an estimate of Eu²⁺'s light (r2SCAN+U ΔSCF and a learned potential's force constants, scaled to measurement) run on strontium dibromide (Pbca, orthorhombic) finished: predicted 5d → 4f emission energy E_em of Eu²⁺ = 3.00 eV
DFT-r2SCAN run on Ta7AsSe2 (P21/m) finished: heat of formation = -0.4 eV/atom
r2SCAN+rVV10 run on LuNiC₂ (Amm2, orthorhombic) finished: heat of formation = -0.4 eV/atom
r2SCAN+D4 run on TiOF (P21/c) (remark: the magnetic order is undecided) finished: total magnetic moment per atom = 0.3 μB/atom
rev-vdW-DF2 run on hafnium tungstate (P3̄m1, trigonal) finished: total magnetic moment per atom = 0.0 μB/atom
DFT-r2SCAN run on (401)-oriented HfZr₂ surface (C2/m, monoclinic) finished: electron work function = 3.2 eV
DFT-HSE06 run on PbLa₂S₃F₂ (P4/nmm, tetragonal) finished: computed smallest valence-to-conduction band separation at the same k-point = 1.86 eV
HSE06+D3 run on LuOI (P4/nmm) finished: average volume per atom = 22 Å³ per atom; vs observed: volume 22.80 Å³/atom (293 K, diffraction)